Calculated properties

Measurements on unstrained InGaP2 (alloy, F-43m) find a band gap of 1.9 eV (295 K).
Q: What does GW (G₀W₀@LDA) give for InGaP2 (space group #156) (ε_biax = -1.2% in the (0001) plane)?
A: The theoretical band gap is 1.4 eV.

Task: estimate the PBEsol result for MgSnO2 (space group P4/nmm).
Answer: theoretical band gap 1.4 eV

As measured, unstrained Ba2YInSe5 (Cmc21) has a band gap of 2.31 eV (powder, diffuse reflectance).
Task: estimate the HSE06@PBE result for Ba2YInSe5 (space group Cmc21) (+1% biaxial strain in the (001) plane).
Answer: theoretical band gap 2.0 eV

Task: estimate the MS2 result for Ta3W4Ag (space group #6) (pressure: 15 GPa).
Answer: theoretical band gap 0.0 eV

Task: estimate the PBEsol result for Cd3In2SnO8 (space group #8) (remark: doubtful: the gap is so narrow that the bands may be crossed or inverted).
Answer: theoretical band gap 0.0 eV

In the lab, BaSnO3 (Pm-3m) shows a band gap of 3.1 eV (perovskite).
Task: estimate the LDA result for cubic BaSnO3 (space group #221) (initial space group Amm2).
Answer: theoretical band gap 0.3 eV

Q: What does HSE06@PBE give for In3GaSe3S (space group P3m1)?
A: The theoretical band gap is 1.1 eV.

Task: estimate the LDA result for ZrTi7N4 (space group #8) (ε_biax = -2% in the (001) plane).
Answer: theoretical band gap 0.0 eV

Q: What does LDA give for InGaAl2O6 (space group #8)?
A: The theoretical band gap is 2.5 eV.

Q: What does HSE06@PBE give for Ga7AlN8 (space group #156) (ε_biax = +1% in the (0001) plane)?
A: The theoretical band gap is 3.3 eV.

Experimentally, unstrained MgF2 (P42/mnm) has an optical gap of 11.8 eV (single crystal, approximate one-photon absorption edge).
Q: What does HSE06 give for rutile MgF2 (space group #136) (ε_biax = -2.4% in the (001) plane)?
A: The theoretical band gap is 9.5 eV.

Q: What does HSE06 give for a two-dimensional (2D) nanosheet of In2TeSe (+2% in-plane uniaxial strain perpendicular to the shortest lattice vector, other dimensions fixed)?
A: The theoretical band gap is 1.9 eV.

Task: estimate the GW (G₀W₀@PBEsol) result for Zr2PtNiSn2 (space group #160).
Answer: theoretical band gap 0.9 eV

Experimentally, SbO2 (Pna21) has a band gap of 3.26 eV (powder, UV-vis absorption at room temperature).
Q: What does PBE+D3 give for SbO2 (space group #136)?
A: The theoretical band gap is 0.0 eV.

In the lab, SrCl2 (Fm-3m) shows a band gap of 7.5 eV (Cl K and L2).
Q: What does r2SCAN give for fluorite-type SrCl2 (space group Fm-3m)?
A: The theoretical band gap is 5.9 eV.

Q: What does HSE06 give for Cd2AsCl (space group #156) (pressure: 6 GPa)?
A: The theoretical band gap is 0.0 eV.

Task: estimate the HSE06@PBE result for a two-dimensional (2D) nanosheet of InGaS2 (+1.5% in-plane biaxial strain).
Answer: theoretical band gap 2.6 eV

Q: What does GW (G₀W₀@PBE) give for InAl3P2As2 (space group Pmm2) (+3% biaxial strain in the (010) plane, other dimensions held)?
A: The theoretical band gap is 1.7 eV.

Task: estimate the PBE result for HfGeO4 (space group Cmmm).
Answer: theoretical band gap 1.4 eV

Q: What does PBE give for Ge3C (space group P-4m2) (+2.4% biaxial strain in the (110) plane, other dimensions held)?
A: The theoretical band gap is 0.0 eV.

Task: estimate the HSE06 result for Ag3BrI2 (space group #164).
Answer: theoretical band gap 1.4 eV

Task: estimate the HSE06 result for ZrSi4C5 (space group #160).
Answer: theoretical band gap 1.3 eV

In experiments on AlAs (F-43m), the band gap is 2.16 eV (298 K).
Task: estimate the HSE06@PBE result for wurtzite AlAs (space group P63mc).
Answer: theoretical band gap 2.4 eV

Task: estimate the PBEsol result for LaMn2Si2 (space group I4/mmm) (-3% biaxial strain in the (001) plane).
Answer: theoretical band gap 0.0 eV